First-principles data

HSE06+D3(BJ) run on MgSc2S4 in R-3m, +5.4% shear strain between [11-20] and [1-100] finished: theoretical band gap = 2.6 eV; vs observed: unstrained MgSc2S4 (Fd-3m): band gap 3.0 eV (powder, 300 K, optical)
PBEsol run on Au3Ag7 in C2/m finished: Debye temperature ΘD from the average sound velocity = 212.4 K
HSE06 run on monoclinic YbLaH2O4 in Pm, -1.6% isotropic strain within the (100) plane finished: distance from Yb to its farthest first-shell neighbor = 2.419 angstrom, lattice strain Δd/d0 of the (100) planes = 1.478 %
r2SCAN+rVV10 run on monoclinic ordered W0.25Mo0.75N in C2/m, uniaxial [001] strain of +2% finished: theoretical band gap = 0.0 eV
r²SCAN run on stannite-type InMn2CuSe4 in I-42m, uniaxial strain ∥ [110]: +1%, transverse dimensions constant finished: net spin moment = 0.0 Bohr magnetons per atom
r²SCAN run on tetragonal Ni9Mn2Hf in P4/mmm finished: density of states within about 0.4 eV of the Fermi energy = 0.591 states/eV per atom, spin polarization ratio near the Fermi energy = -25.81 %, maximum site-projected spin moment = 3.706 μ_B
EAM (force field) run on Fe3Pt in Immm finished: V/N = 12 Å^3/atom; vs observed: Fe3Pt (Pm-3m): volume 14.49 Å³/atom (diffraction)
AM05 run on YScO4 in Cm, +1% biaxial strain in the (001) plane finished: theoretical band gap = 3.5 eV
HSE06 run on trigonal K2CsF3 in P-3m1 finished: density = 3.372 g/cm³, average nearest-neighbour interatomic distance = 2.768 angstrom, unit-cell parameter a = 3.952 angstrom, lattice parameter c = 9.759 angstrom, mean distance between the fluorine site and the 6 closest atoms = 2.806 angstrom
HSE06 run on monoclinic AuSi4As2 in C2/m, lattice parameters set to AuSi4P2 values finished: theoretical band gap = 0.0 eV
HSE06 run on PbCO3 in Pmmn, at 2 GPa finished: theoretical band gap = 4.9 eV; vs observed: PbCO3 (Pnma) at ambient pressure: band gap 4.4 eV
r²SCAN run on tetragonal AlGaSc2N4 in I-4, uniaxial [110] strain of +3% finished: lowest zone-centre optic mode frequency (negative when imaginary) = 231.0 cm-1, average high-frequency dielectric constant = 5.725, n_avg (long-wavelength limit, mean over directions) = 2.393
r2SCAN+D3(BJ) run on rhombohedral C4Cl3CoO4Si in R3 finished: V/N = 19 Å^3/atom
LDA run on hexagonal In2CuAu in P-6m2 finished: density of states within about 0.2 eV of the Fermi energy = 0.395 states/eV per atom
B3PW91 run on trigonal silver aluminum disulfide in P3m1, uniaxial [11-20] strain of +1% finished: theoretical band gap = 3.1 eV; vs observed: unstrained AgAlS2 (I-42d): band gap 3.19 eV (single crystal, 300 K, thermoreflectance)
r²SCAN run on D022 TaAl3 in I4/mmm finished: unit-cell parameter a = 3.834 angstrom, lattice parameter c = 8.500 angstrom, density = 6.960 g/cm³, average nearest-neighbour interatomic distance = 2.711 angstrom; vs observed: a = 3.85 Å (TiAl3 type (DO22)), density 7.02 g/cm³ (298 K)
PBEsol run on MnBiO3 in Pm-3m finished: enthalpy of formation = -1.4 eV atom⁻¹
PBEsol run on Ti2V2Cu3 in P3m1 finished: density of states within about 0.2 eV of the Fermi energy = 1.346 states/eV per atom
CAM-B3LYP run on cubic NaCs2NF6 in Fm-3m finished: theoretical minimum vertical band gap = 7.243 eV
WC run on trigonal Zr6O2N in P-31m finished: density of states within about 0.2 eV of the Fermi energy = 0.544 states/eV per atom
PBEsol run on cubic Cu7Nb in Fm-3m finished: V/N = 12 Å^3/atom
HSEsol run on trigonal Cu2NaKTeSe in P-3m1, shear strain of +5.4% between the [11-20] and [1-100] directions finished: theoretical band gap = 0.5 eV
MS0 run on hexagonal InNiY in P63/mmc finished: density of states within about 0.2 eV of the Fermi energy = 0.642 states/eV per atom
r²SCAN run on tetragonal SnIn4Ni3 in P4mm, uniaxial [110] strain of +1.5% finished: V/N = 18 Å^3/atom